Simulation summary

## orthorhombic MgCu2O3(110) surface [Pmmn]
r2SCAN results
non-dissociative H2 adsorption energy with the r2SCAN functional: -0.11 eV

## D022 Pt3V
r2SCAN results
mass density: 17.79 g/cm³
energy above the convex hull of competing phases: -19 meV atom⁻¹
N(E_F): 0.73 per eV per atom

## cubic ZnRhCa4 [F-43m]
r2SCAN results
mass density: 3.24 g/cm³
energy above the convex hull of competing phases: 49 meV atom⁻¹
energy of cohesion: 2.79 eV per atom
N(E_F): 0.58 per eV per atom

## Ga2AlAsTe2Se [Cm]
r²SCAN+rVV10 results
computed band gap: 1.26 eV

## monoclinic V8NH2 [C2/m]
r2SCAN results
volume per atom: 10.6 A^3/atom

## TiV8W3 [P3m1], (11-22) surface
r2SCAN results
surface energy γ: 3.01 J/m²

## tetragonal Sc2Sr3O6(001) surface [I4/mmm]
r²SCAN+rVV10 results
remark: about 0.5 eV more on a face of like energy
χ (semilocal DFT): 1.69 eV
semilocal ionization energy: 4.67 eV

## monoclinic CsSbI4(24-1) surface [C2/c]
r²SCAN+rVV10 results
surface energy γ: 0.16 J/m²

## Bi4GeTe7 [P-3m1], (10-14) surface
r²SCAN+rVV10 results
surface energy γ: 0.41 J/m²

## YNiP [P63/mmc], (11-28) surface, no spin
r2SCAN results
surface energy γ: 1.56 J/m²

## GaTi2C MAX phase [P63/mmc]
r2SCAN results
computed band gap: 0.00 eV

## tetragonal GaNi8 [I4/mmm]
r2SCAN results
net magnetic moment μ: 0.46 Bohr magnetons per atom

## monoclinic AsSe2 [C2]
r²SCAN+rVV10 results
formation energy per atom: -0.10 eV per atom

## monoclinic CdHg2Te3 [Cc]
the study of doping limits (r²SCAN+rVV10, against HSE06's band edges) results
n-type Fermi-level pinning position below the conduction band edge: -0.42 eV
lowest Fermi level attainable by p-type doping, referenced to the VBM: -0.32 eV
lower of the two doping limits, each measured into the gap from its band edge: -0.42 eV

## galena (PbS) [Fm-3m], interstitial Na
a hydrogen-like model (on r²SCAN+rVV10's band mass) results
remark: a hydrogen-like estimate
defect donor level below the conduction band edge: 0.00 eV
energy separation between the deepest defect level and the nearest band edge: 0.00 eV

## triclinic SnIn8Zn7P8S8 [P1]
HSE06 results
volume per atom: 23.6 A^3/atom

## monoclinic NbTi5C4 [C2/m], nickel interstitial (Ni(i))
r2SCAN results
binding energy of a single interstitial Ni atom: -1.69 eV
lattice volume expansion due to a single nickel interstitial: 9.4 Å3
Δμ_tot of the cell upon incorporation of a single Ni atom: -0.46 μB

## hexagonal ScTlS2 [P63/mmc]
r²SCANh results
computed smallest direct gap: 2.62 eV
computed E_g^SOC: 1.40 eV
mass density: 5.61 g/cm³
energy above the convex hull of competing phases: -19 meV atom⁻¹
measured: band gap = 1.51 eV (optical)

## monoclinic HfTl2O3 [P21/m]
G0W0 with spin-orbit coupling results
computed band gap: 2.40 eV

## La2MgTiO6 [P21/c], start: r²SCAN
G₀W₀@r²SCAN results
lowest direct QP gap from one-shot GW starting from r2SCAN: 5.63 eV
direct QP gap minus fundamental QP gap (G_0W_0 from r2SCAN): 0.00 eV

## Zr3TiAs4 [P3m1]
r2SCAN results
mass density: 6.55 g/cm³
energy above the convex hull of competing phases: 7 meV atom⁻¹
energy of cohesion: 5.41 eV per atom
N(E_F): 0.38 per eV per atom

## monoclinic MoTaCa2O6 [P21/c]
r²SCAN+U+rVV10 results
largest atomic magnetic moment: 1.69 μB
spontaneous magnetization: 0.00 T
energy by which FM order is favored over the best competing order: -15 meV per magnetic atom

## Ca3Al2P4 [C2/c]
r2SCAN results
volume per atom: 22.2 A^3/atom

## orthorhombic AlPt2 [Pmma]
r2SCAN results
net magnetic moment μ: 0.00 Bohr magnetons per atom

## ScRuGa2 [P21/m], (120) surface
r2SCAN results
workfunction: 4.27 eV

## orthorhombic ZnCaSe2 [Pmn21]
HSE06 results
computed band gap: 2.56 eV

## monoclinic NiTaRb2Se4 [C2/c], neutral missing tantalum atom (VTa), Ta-rich
r²SCAN+rVV10 results
formation energy: 4.20 eV

## orthorhombic ReV2C [Cmcm]
r2SCAN results
formation energy per atom: -0.43 eV per atom

## tetragonal Al3Mn(112) surface [I4/mmm]
RPBE results
ΔE_C (RPBE): 3.05 eV

## orthorhombic Cu2RhSr2 [Immm]
r2SCAN results
net magnetic moment μ: 0.00 Bohr magnetons per atom

## hexagonal NiS, boron interstitial (B(i))
r2SCAN results
lattice volume expansion due to a single boron interstitial: 11.3 Å3
Δμ_tot of the cell upon incorporation of a single B atom: 1 μB

## monoclinic Na4O6 [Cc]
HSE06 results
largest atomic magnetic moment: 0.32 μB
spontaneous magnetization: 0.18 T
energy by which FM order is favored over the best competing order: 11 meV per magnetic atom